GeHfO$_{4}$ [Cmmm, orthorhombic] by GGA-PBEsol (remark: without LO-TO splitting) → ω$_{max}$(Γ) 800 cm-1
Al$_{4}$PAs$_{2}$Sb [Pm, monoclinic], ε$_{biax}$ = -2.25% in the (010) plane, all other strains zero by GGA-PBEsol (remark: without LO-TO splitting) → ω$_{max}$(Γ) 440 cm-1
Zn$_{3}$HgS$_{3}$Se [Pm, monoclinic] by PET-OMat-S+D3(BJ) (machine-learned potential) (remark: without LO-TO splitting) → ω$_{max}$(Γ) 315 cm-1
rock-salt tantalum mononitride by r²SCAN (remark: doubtful; without LO-TO splitting) → ω$_{max}$(Γ) 356 cm-1
wurtzite cadmium(II) sulfide by GGA-PBE (remark: without LO-TO splitting) → ω$_{max}$(Γ) 281 cm-1; vs observed: CdS (F-43m): highest zone-centre phonon 246 cm⁻¹ (film, 4.1 nm, 100 K, in situ resonant Raman)
CrNbS4 [P-6m2], at 4 GPa by rVV10 (remark: doubtful; without LO-TO splitting) → ω$_{max}$(Γ) 444 cm-1
MoPd$_{2}$Co$_{3}$Si$_{3}$ [Amm2, orthorhombic] by MACE-MPA-0 (machine-learned potential) (remark: without LO-TO splitting) → ω$_{max}$(Γ) 357 cm-1
HfNbC$_{2}$ [P4/mmm, tetragonal], (001)-plane biaxial strain: +4.5% by r²SCAN (remark: without LO-TO splitting) → ω$_{max}$(Γ) 654 cm-1
ordered Cd$_{0.5}$Hg$_{0.5}$S [P$\bar{4}$m2, tetragonal] by Stillinger-Weber (force field) (remark: without LO-TO splitting) → ω$_{max}$(Γ) 368 cm-1
Ge$_{5}$Si$_{9}$ [Cm, monoclinic] by PET-MAD-S 1.6 (machine-learned potential) (remark: without LO-TO splitting) → ω$_{max}$(Γ) 491 cm-1
Sn$_{2}$GeSiO$_{8}$ [P3, trigonal] by SevenNet-l3i5 (machine-learned potential) (remark: without LO-TO splitting) → ω$_{max}$(Γ) 1044 cm-1
Al3P2As [P3m1] by GGA-PBE (remark: without LO-TO splitting) → ω$_{max}$(Γ) 455 cm-1